DFT results

Formula	Symmetry	System	Theory	Remark	Theoretical bandgap energy [eV]	expt.
CuPt-ordered In0.5Ga0.5Sb	R3m	-	HSE06 hybrid DFT	doubtful: the result may owe much to the strain of another method's geometry	0.00	In0.5Ga0.5Sb (alloy, F-43m): band gap = 0.34 eV
LaScO3 (lanthanum scandium oxide)	P63/mmc	(10-10) facet, 12.9 Å slab	DFT (PBEsol)	-	2.94	bulk LaScO3 (Pnma): band gap = 6.0 eV (onset of optical conductivity)
orthorhombic nickel monogermanide	Pnma	(100) facet, 10.7 Å slab	DFT (PBE)	-	0.00	-
theta-aluminum(III) oxide	-	(001) facet, 10.9 Å slab	DFT (PBEsol)	-	2.73	bulk Al2O3 (θ, C2/m): band gap = 7.4 eV
ordered In0.75Ga0.25Se	Cm	nanosheet, 2 layers thick	HSE06@PBE	-	1.69	-
ordered MoS0.5Se1.5	C2/m	nanosheet, 2 layers thick	DFT-LDA	-	0.95	-
InBi	P4/nmm	(001) surface, 20.1 Å film	DFT-LDA	-	0.00	-
ordered Hf0.5Zr0.5Se2	P2/m	-	DFT (PBEsol)	doubtful: the gap is so narrow that the bands may be crossed or inverted	0.07	-
Al2GeO7Si	Cm	(010) facet, 3.9 Å slab	WC	-	1.25	-
AgCuO	Cmme	-	GW (G0W0 from LDA)	-	0.87	-
Ca2F6Sr	-	(110) surface slab, roughly 10 Å in thickness, corresponding to a {111} face of the cubic parent	r2SCAN meta-GGA	-	7.27	-
rock-salt barium monoselenide	Fm-3m	(110) facet, 11.6 Å slab	HSE06@PBE	-	2.36	bulk BaSe (NaCl type, Fm-3m): band gap = 3.42 eV (single crystal, 2 K, indirect, X conduction band to Gamma valence band)